With DFT (r2SCAN), we obtain for SrAs2O6 [P-31m] an average volume per atom of 12 Å³/atom.
With DFT (r2SCAN), we obtain for the (10-10) surface of Ti2Mn3Si [P63/mmc] a work function of 4.4 eV.
With DFT (r2SCAN), we obtain for KLaTe2 [R-3m] a density ρ of 4.58 g/cm^3, a formation energy with respect to competing phases of -110 meV/atom and an atomisation energy per atom of 4.10 eV/atom.
Calculations on Sr3Ni2O5 [Cmcm] (spin polarization neglected) with DFT (r2SCAN) yield an average volume per atom of 14 Å³/atom.
With DFT (r2SCAN), we obtain for TlSbTe2 [R-3m] a magnetization M of 0.0 μ_B/atom.
With DFT (r2SCAN), we obtain for TiTaC2 [R-3m] an E_form of -0.9 eV/atom.
Calculations on Rb2Th(AsO4)2 [P21/c] with r2SCAN+rVV10 yield a compression modulus of 56 GPa.
Calculations on wurtz-stannite Cu2ZnSiS4 with hybrid DFT (HSE06) yield a theoretical minimum direct band gap of 2.64 eV, a density ρ of 3.95 g/cm^3 and a formation energy with respect to competing phases of -24 meV/atom. Experimentally, it has a smallest direct gap of 3.32 eV (wurtz-stannite, 300 K) and a density of 3.94 g/cm³ (orthorhombic wurtz-stannite, observed).
With hybrid DFT (HSE06), we obtain for cubic perovskite SrSnO3 a theoretical band gap of 3.1 eV. In the lab, SrSnO3 (Pnma) shows a band gap of 3.88 eV (powder, optical absorption edge).
Calculations on Na4TeO5 [P-1] with hybrid DFT (HSE06) yield a theoretical minimum direct band gap of 4.16 eV.
Calculations on Sr2NiRh [P21/m] with DFT (r2SCAN) yield an energy release (−ΔE) on reactive uptake of N2 of 3.37 eV per molecule and a first-step gravimetric N2 capacity of 5.2 %.
Calculations on BiInO3 [Pna21] (gap: HSE06, wavelength: 589, thickness: 500) with r2SCAN with spin-orbit coupling, by independent particles and with the shift to HSE06's gap, at 589 nm yield a real part of the refractive index at 589 nm including spin-orbit effects (provided the direct gap exceeds the photon energy) of 2.42 and a refractive-index anisotropy Δn at 589 nm (when below the direct energy gap, including spin-orbit effects) of 0.096.
With r2SCAN+U, we obtain for Ti2VO5 [Cm] an E_form of -3.0 eV/atom.
Calculations on Bi2AsS2 [C2/m] with r2SCAN+rVV10 yield a compression modulus of 38 GPa.
With hybrid DFT (HSE06), we obtain for Ba2InOsO6 [Fm-3m] a magnetization M of 0.0 μ_B/atom.
With diffusion Monte Carlo on cohesion (with LDA's fixed nodes, against r2SCAN+rVV10), we obtain for Li2CaI4 [Cmmm] a DMC correction to E_coh of -0.07 eV/atom.
Calculations on perovskite CaFeO3 [Pnma] with DFT (r2SCAN) (remark: the magnetic order is undecided) yield an absolute spin polarisation at the Fermi level of 2 %.
With DD-r2SCANH with spin-orbit coupling, we obtain for Li6Sn2O7 [P-1] a theoretical band gap of 6.3 eV.
Calculations on a (114)-oriented surface of MnFe2B4 [Immm] with DFT (r2SCAN) yield a work function of 4.6 eV.
With DFT (r2SCAN), we obtain for YMnB [P4/nmm] a modulus of elasticity in shear of 53 GPa and a tensile modulus of 130 GPa.
Calculations on B1 LaSb (spin polarization neglected) with DFT (r2SCAN) yield a density ρ of 6.12 g/cm^3, an atomisation energy per atom of 4.77 eV/atom and a DOS at the Fermi level of 0.059 per eV per atom. Measurements on LaSb (Fm-3m) find a cohesive energy of 913 kJ/mol (heats of formation).
Calculations on a (210)-oriented surface of Cu3AsSe4 [Pmn21] with DFT (r2SCAN) yield a work function of 5.3 eV.
With DFT (r2SCAN), we obtain for Sr2Cu6As5 [I4/mmm] an E_form of -0.5 eV/atom.
With r2SCAN+rVV10, we obtain for ilmenite-type CuVO3 [R-3] an average volume per atom of 10 Å³/atom.